Simulation summary

At the HISS level, Ru2AgCu3 in Amm2 (+3% uniaxial strain along [001]) shows a theoretical bandgap energy of 0.00 eV. According to PBEsol+DMFT, LiZrPdAl in P42/mmc has a theoretical bandgap energy of 0.00 eV. According to PBEsol, Cs2GeBr4 in I4/mmm has a theoretical bandgap energy of 1.10 eV. At the r2SCAN level, CsLiZnTe2 in I-4m2 shows a theoretical bandgap energy of 2.02 eV. According to r2SCAN+rVV10, Ca2Co3Cd in R-3m has a theoretical bandgap energy of 0.00 eV. At the LDA (VWN) level, ScTiCo2 in P4/mmm shows a theoretical bandgap energy of 0.00 eV. According to HSE06, Ca2In6SiGe in Amm2 has a theoretical bandgap energy of 0.00 eV. At the B3PW91 level, C12H18Cd2Cl4N6Se2 in P-1 shows a theoretical bandgap energy of 4.05 eV. According to HSE06, Na2GeBr3Cl2I in Cm has a theoretical bandgap energy of 1.95 eV. At the HSE06 level, antiperovskite Ti3InN (-1.6% axial strain in the [001] direction) shows a theoretical bandgap energy of 0.00 eV. At the HSE06 level, Cu2TiN2 in P-3m1 shows a theoretical bandgap energy of 0.00 eV. According to r2SCAN, Ag4Al in R-3m has a theoretical bandgap energy of 0.00 eV. According to SOGGA, LaPdAs in P-6m2 has a theoretical bandgap energy of 0.00 eV. According to HISS, V6Cr5Zn in Immm has a theoretical bandgap energy of 0.00 eV. At the DD-r2SCANH level, SrCa2MoN4 in Pmn21 (under 4 GPa) shows a theoretical bandgap energy of 4.00 eV. At the HSE06 level, In2CF2 in P-3m1 shows a theoretical bandgap energy of 0.39 eV. At the HSE06 level, gallium vanadate (GaVO4) in Cmcm (lattice fixed to that of AlVO4) shows a theoretical bandgap energy of 4.98 eV. In the lab, unstrained SnTe (rock-salt, Fm-3m) shows a band gap of 0.3 eV (0 K, direct). At the HSE06 level, tin telluride (SnTe) in Pnma (+1.8% shear deformation between [010] and [001]) shows a theoretical bandgap energy of 0.51 eV. According to CAM-B3LYP, MgAu2SiSe4 in I-42m has a theoretical bandgap energy of 3.35 eV. At the HSE06 level, SrCaCu2As2 in P-3m1 (uniaxial [0001] strain of +1.5%, laterally clamped) shows a theoretical bandgap energy of 0.46 eV. At the HSE06+D3(BJ) level, C20H12N4S4 in C2/c (under 3 GPa) shows a theoretical bandgap energy of 1.80 eV. Experimentally, unstrained BaO (NaCl structure, Fm-3m) has a band gap of 3.98 eV (2 K, direct, at X). According to B1WC, barium oxide (BaO) in Pm-3m (lattice fixed to that of SrO) has a theoretical bandgap energy of 2.79 eV. At the TM level, C8H5ClN4 in P-1 shows a theoretical bandgap energy of 2.75 eV. According to HSE06, Pt2HfGe2 in I4/mmm has a theoretical bandgap energy of 0.00 eV. At the DD-PBE0 level, Mg6PbO8 in Fm-3m shows a theoretical bandgap energy of 4.80 eV. According to HSE06, Cs4Hg2AsSb in Amm2 has a theoretical bandgap energy of 0.00 eV. At the MN12-SX level, Cs2HgPo2 in C2/m shows a theoretical bandgap energy of 1.21 eV. At the WC level, MnAu2Ga in Pmmm shows a theoretical bandgap energy of 0.00 eV. According to HSE06, PdRu6 in R-3m has a theoretical bandgap energy of 0.00 eV. Measurements on SrNbNO2 (alloy, I4/mcm) find a band gap of 1.9 eV (optical absorption edge). According to LAK, SrNbNO2 in P4/mmm has a theoretical bandgap energy of 0.34 eV. According to DD-r2SCANH, C5H8Se3 in C2/c has a theoretical bandgap energy of 3.95 eV. At the HSE06 level, RhLiZnGa in Pm shows a theoretical bandgap energy of 0.00 eV.